Task: estimate the DFT (LDA) result for VRhTe [F-43m].
Answer: electronic density of states near the Fermi level (within about 0.2 eV) 1.331 states/eV per atom, ⟨vF⟩ 1.732 10⁵ m/s, spin polarization P close to the Fermi level 99.89 % and maximum site-projected spin moment 2.204 Bohr magnetons

Task: estimate the DFT-PBEsol result for L21 FeCo2Ga.
Answer: electronic density of states near the Fermi level (within about 0.2 eV) 0.286 states/eV per atom, ⟨vF⟩ 5.955 10⁵ m/s, spin polarization P close to the Fermi level 51.26 %, polycrystalline shear modulus in the Voigt-Reuss-Hill approximation 96.55 GPa, Young's modulus (Voigt–Reuss–Hill average) 252.2 GPa and single-crystal elastic constant C11 284.5 GPa

Q: What does r2SCAN+rVV10 give for HfZrNiCo [F-43m] (on the lattice of HfZrRuCo)?
A: The electronic density of states near the Fermi level (within about 0.2 eV) is 0.734 states/eV per atom, the ⟨vF⟩ is 3.631 10⁵ m/s, the spin polarization P close to the Fermi level is 7.43 % and the maximum site-projected spin moment is 1.468 Bohr magnetons.

Q: What does r2SCAN-L give for Hf4InC2Sb [P-6m2] (pressure: 2.5 GPa) (remark: doubtful: the average over energy may be far from the value at the Fermi level itself, and can even change the other way)?
A: The electronic density of states near the Fermi level (within about 0.2 eV) is 0.354 states/eV per atom.

Task: estimate the r2SCAN+rVV10 result for CoPt3GeSi3 [Pm].
Answer: electronic density of states near the Fermi level (within about 0.2 eV) 0.273 states/eV per atom

Task: estimate the PBEsol+SOC result for beta-zirconium [Im-3m].
Answer: electronic density of states near the Fermi level (within about 0.2 eV) 1.679 states/eV per atom and ⟨vF⟩ 4.222 10⁵ m/s

Q: What does DFT-PBEsol give for Mo2As3 [C2/m] (+0.8% (001) biaxial strain)?
A: The electronic density of states near the Fermi level (within about 0.2 eV) is 0.400 states/eV per atom, the energy difference ΔE with respect to the unstrained lattice is 1.825 meV atom⁻¹ and the half-trace of the in-plane stress tensor (compression negative) is 2.099 GPa.

Q: What does SG4 give for YLuNi2In4 [Amm2] (remark: doubtful)?
A: The electronic density of states near the Fermi level (within about 0.2 eV) is 0.449 states/eV per atom.

Task: estimate the HSE03 result for LaYFe2CSi2 [Cm] (uniaxial [010] strain of +1.2%).
Answer: electronic density of states near the Fermi level (within about 0.2 eV) 0.314 states/eV per atom, energy difference ΔE with respect to the unstrained lattice 1.611 meV atom⁻¹ and uniaxial normal stress (compression negative) 2.622 GPa

Q: What does rev-vdW-DF2 give for Ti2Ta2Nb2C3 [C2/m]?
A: The electronic density of states near the Fermi level (within about 0.2 eV) is 0.505 states/eV per atom.

Task: estimate the HISS result for CuSnBi [R-3m] (pressure: 1.5 GPa) (remark: doubtful).
Answer: electronic density of states near the Fermi level (within about 0.2 eV) 0.254 states/eV per atom

Task: estimate the DFT-PBEsol result for MnIrCoAl [P4/nmm] (uniaxially strained by +2.4% along [001], zero transverse strain).
Answer: electronic density of states near the Fermi level (within about 0.2 eV) 0.670 states/eV per atom, spin polarization P close to the Fermi level 83.40 %, maximum site-projected spin moment 3.038 Bohr magnetons, μ_orb of the most magnetic element 0.050 Bohr magnetons, energy difference ΔE with respect to the unstrained lattice 6.226 meV atom⁻¹ and uniaxial normal stress (compression negative) 6.665 GPa

Q: What does DFT-PBEsol give for TiPd2NiGe2 [P-4m2]?
A: The electronic density of states near the Fermi level (within about 0.2 eV) is 1.059 states/eV per atom.

Experiment gives FePt (P4/mmm) an ordered moment of 2.8 μB (for Fe, by neutron diffraction, on a bulk sample).
Task: estimate the r2SCAN+SOC result for L10 iron platinum (sheared by +4.5% between the [110] and [001] axes).
Answer: electronic density of states near the Fermi level (within about 0.2 eV) 0.625 states/eV per atom, maximum site-projected spin moment 3.237 Bohr magnetons and maximum magnitude of the site-projected orbital moment 0.065 Bohr magnetons

Task: estimate the DFT-PBEsol result for Nb4CdGaC2 [P-6m2] (in the unit cell of Nb4InGaC2).
Answer: electronic density of states near the Fermi level (within about 0.2 eV) 0.384 states/eV per atom

Task: estimate the TM result for FePt3B4 [Pmm2] (in the unit cell of FeNi3B4).
Answer: electronic density of states near the Fermi level (within about 0.2 eV) 0.301 states/eV per atom

Task: estimate the DFT (LDA) result for Ca3CuN2O [P4/mmm].
Answer: electronic density of states near the Fermi level (within about 0.2 eV) 0.488 states/eV per atom

Q: What does WC give for Ni3AlGe2 [P4/mmm] (pressure: 2.5 GPa)?
A: The electronic density of states near the Fermi level (within about 0.2 eV) is 0.393 states/eV per atom.

Task: estimate the DFT-r2SCAN result for BaPb2 [P6/mmm].
Answer: electronic density of states near the Fermi level (within about 0.2 eV) 0.570 states/eV per atom and ⟨vF⟩ 6.100 10⁵ m/s

Q: What does DFT-r2SCAN give for Hf3Ru4Sb [R-3m]?
A: The electronic density of states near the Fermi level (within about 0.2 eV) is 0.830 states/eV per atom.

Task: estimate the DFT-PBEsol result for Au2CuSn [Fm-3m] (at 4 GPa).
Answer: electronic density of states near the Fermi level (within about 0.2 eV) 0.261 states/eV per atom and ⟨vF⟩ 9.657 10⁵ m/s

Task: estimate the revTPSS result for Zr2HfPdSi4 [Pm] (uniaxial [100] strain of +3.6%).
Answer: electronic density of states near the Fermi level (within about 0.2 eV) 0.411 states/eV per atom

Q: What does LAK give for γ-titanium monoaluminide (sheared by +4.5% between the [110] and [001] axes)?
A: The electronic density of states near the Fermi level (within about 0.2 eV) is 0.768 states/eV per atom, the ⟨vF⟩ is 4.191 10⁵ m/s, the energy difference ΔE with respect to the unstrained lattice is 13.46 meV atom⁻¹ and the shearing stress is 5.840 GPa.

Q: What does optPBE-vdW give for Mn2Ge [P63/mmc]?
A: The electronic density of states near the Fermi level (within about 0.2 eV) is 0.964 states/eV per atom, the spin polarization P close to the Fermi level is -18.38 % and the maximum site-projected spin moment is 2.148 Bohr magnetons.